Calculated properties

rhombohedral CdGa4P4Se (No. 160), -0.5% uniaxial strain along [0001] by PBEsol => theoretical smallest direct gap 1.208 eV
Na2MgZrSe4 (P2/m) by r2SCAN => theoretical smallest direct gap 1.035 eV
orthorhombic BaAl2Se2Te2 (No. 66) by DD-r²SCANH+SOC => theoretical smallest direct gap 3.948 eV
monoclinic AgCdScSe3 (No. 8) by LDA => theoretical smallest direct gap 1.066 eV
alpha-AgGaO2 (R-3m), at 5 GPa by PBEsol => theoretical smallest direct gap 1.959 eV; vs experimental value: AgGaO2 (Pna21) at ambient pressure: band gap = 2.2 eV (powder)
rhombohedral CsRb2Au3Bi2 (No. 166) by PBEsol => theoretical smallest direct gap 1.041 eV
orthorhombic strontium hafnium oxide (No. 63) by mBEEF => theoretical smallest direct gap 3.928 eV; vs experimental value: SrHfO3 (Pnma): band gap = 6.1 eV (film, spectroscopic ellipsometry)
monoclinic ordered GeS0.5Se0.5Te (No. 5), on the lattice of Sn2SSeTe2 by rev-vdW-DF2 => theoretical smallest direct gap 0.505 eV
Na7BiO6 (R3) by GW (G0W0 from r²SCAN) => theoretical smallest direct gap 3.341 eV
CaZrGeO5 (C2/c), +1.6% biaxial strain in the (001) plane, other dimensions held by MS-B86bl => theoretical smallest direct gap 4.167 eV
orthorhombic Ba2ZnO3 (No. 71) by HSE06 => theoretical smallest direct gap 2.167 eV
trigonal ordered Al0.25Ga0.75P (No. 156) by PBEsol => theoretical smallest direct gap 1.423 eV